DFT results

In3SbTe2 (space group Immm), at 2 GPa | HISS+SOC | theoretical energy band gap 0.00 eV
GaAlPSb (space group P-4m2) | LDA (remark: doubtful: it includes the strain energy of another functional's geometry) | formation energy -0.25 eV atom⁻¹
AuAg3 (space group I4/mmm), (001) plane strained biaxially by -1% | EAM (force field) | cell volume per atom 16.7 Å3/atom
Ba5Au2O8 (space group I4/mmm) | r2SCAN+rVV10 | conduction-band effective mass 0.53 m0
BaNa2La (space group P4/mmm) | LDA (remark: doubtful) | average Fermi velocity 2.576 10⁵ m/s
zinc-blende InSb | HISS | theoretical smallest direct gap 0.754 eV; vs measured: band gap = 0.24 eV (zinc blende)
CaFePtSi2 (space group I-4m2) | HSE06 | B0 130 GPa
HfFe5 (space group F-43m), at 5 GPa | r2SCAN | cell volume per atom 13.0 Å3/atom
NbAu5 (space group Cmmm) | MACE-MPA-0 (machine-learned potential) (remark: doubtful: it relaxed to a cell whose proportions differ from the given one's by over 8%) | B0 144 GPa
Li2BeS2 (space group Ibam) | r2SCAN | conduction-band effective mass 0.81 m0
Sc2Ti4C3 (space group C2/m) | optPBE-vdW | density of electronic states g(E) within roughly 0.2 eV on either side of the Fermi level 0.686 states/eV per atom
AlB3N2As2 (space group Cmm2) | HSE06 | density of electronic states g(E) within roughly 0.4 eV on either side of the Fermi level 0.176 states/eV per atom | frequency of the highest optical mode at Γ in the computed cell 849.9 cm^-1
Sn2Se2S (space group Pm) | optPBE-vdW | cell volume per atom 26.5 Å3/atom
ZrAuIn2 (space group P4/mmm) | PBEsol | Debye temperature from elastic constants 263.6 K
ordered Rb2S0.5Se0.5 (space group P4/mmm), (001) plane strained biaxially by +1% | WC | energy difference ΔE with respect to the unstrained lattice 0.721 meV per atom | mean in-plane stress σ∥ (positive = tensile) 0.313 GPa
Ga2SeTe2 (space group Cc), (010) plane strained biaxially by -0.5% | r2SCAN | lattice parameter a 12.39 Å | lattice parameter b 7.123 Å | c 7.931 Å | ρ 5.226 g/cm³ | average distance from each atom to its closest neighbor 2.472 Å | min. Ga–1NN distance 2.353 Å